{"formula": "WMo3S6Te2", "sg": "Pm, No. 6", "case": "neutral molybdenum monovacancy (V_Mo) (site 3 of 3), 24 atoms per supercell", "xc": "HSE06", "calculated max. energy gap near EF [eV]": 0.846, "calculated occupied-unoccupied gap [eV]": 0.846}
{"formula": "Cs3MoO3F3", "sg": "R3, No. 146", "case": "tungsten at the molybdenum position (W_Mo), substituted fraction x = 1/4", "xc": "HSE06", "calculated max. energy gap near EF [eV]": 5.541, "calculated occupied-unoccupied gap [eV]": 5.541}
{"formula": "beta-silver aluminate", "xc": "DSH", "calculated max. energy gap near EF [eV]": 3.780, "calculated occupied-unoccupied gap [eV]": 3.780, "measured": "band gap = 2.95 eV (powder)"}
{"formula": "4H-SnS2", "sg": "P63mc", "case": "Pt substituting for Sn, 1 in 8", "xc": "BLYP+SOC", "calculated max. energy gap near EF [eV]": 1.242, "calculated occupied-unoccupied gap [eV]": 1.242, "measured": "undoped SnS2 (4-layer polytype, P63mc): band gap = 2.22 eV (optical absorption)"}
{"formula": "Al2NP", "sg": "Pmn2_1, No. 31", "case": "neutral phosphorus antisite on the aluminum site (P_Al) (4-fold site), 32 atoms per supercell", "xc": "PBE0-1/3", "calculated max. energy gap near EF [eV]": 2.692, "calculated occupied-unoccupied gap [eV]": 2.692}
{"formula": "CsAgO", "sg": "I4/mmm", "case": "Pb substituting for Ag, 1 in 12", "xc": "HSE06", "calculated max. energy gap near EF [eV]": 1.689, "calculated occupied-unoccupied gap [eV]": 0.975, "total spin magnetic moment of the cell [μB]": 1, "largest atomic spin magnetic moment [μB]": 0.075}
{"formula": "Rb2KOCl", "sg": "Cmcm, No. 63", "xc": "PBEsol", "calculated max. energy gap near EF [eV]": 1.218, "calculated occupied-unoccupied gap [eV]": 1.218}
{"formula": "ordered Hf0.5Zr0.5O2", "sg": "I4_1md, No. 109", "xc": "PBE0-1/3", "calculated max. energy gap near EF [eV]": 7.525, "calculated occupied-unoccupied gap [eV]": 7.525}
{"formula": "hexagonal magnesium boron nitride", "case": "germanium at the boron position (Ge_B), doped with 16.7% germanium", "xc": "r2SCAN0", "calculated max. energy gap near EF [eV]": 2.356, "calculated occupied-unoccupied gap [eV]": 2.356, "total spin magnetic moment of the cell [μB]": 1, "largest atomic spin magnetic moment [μB]": 0.201}
{"formula": "Ga2Al3PAs4", "sg": "R3m, No. 160", "case": "neutral arsenic monovacancy (V_As) (site 4 of 4), 70 atoms per supercell", "xc": "HSE06", "calculated max. energy gap near EF [eV]": 0.894, "calculated occupied-unoccupied gap [eV]": 0.573, "total spin magnetic moment of the cell [μB]": 1, "largest atomic spin magnetic moment [μB]": 0.204}
{"formula": "silver manganese fluoride (Ag2MnF6)", "sg": "C2/m, No. 12", "case": "oxygen at the fluorine position (O_F) (site 2 of 2), doped with 16.7% oxygen", "xc": "HSE06", "remark": "doubtful", "calculated max. energy gap near EF [eV]": 0.993}
{"formula": "chalcopyrite CuBS2", "case": "arsenic at the copper position (As_Cu), doped with 6.25% arsenic", "xc": "DSH", "calculated max. energy gap near EF [eV]": 1.747, "calculated occupied-unoccupied gap [eV]": 1.747, "measured": "CuBS2 (I-42d): optical gap = 3.61 eV (at an unstated temperature, by diffuse reflectance, on a powder)"}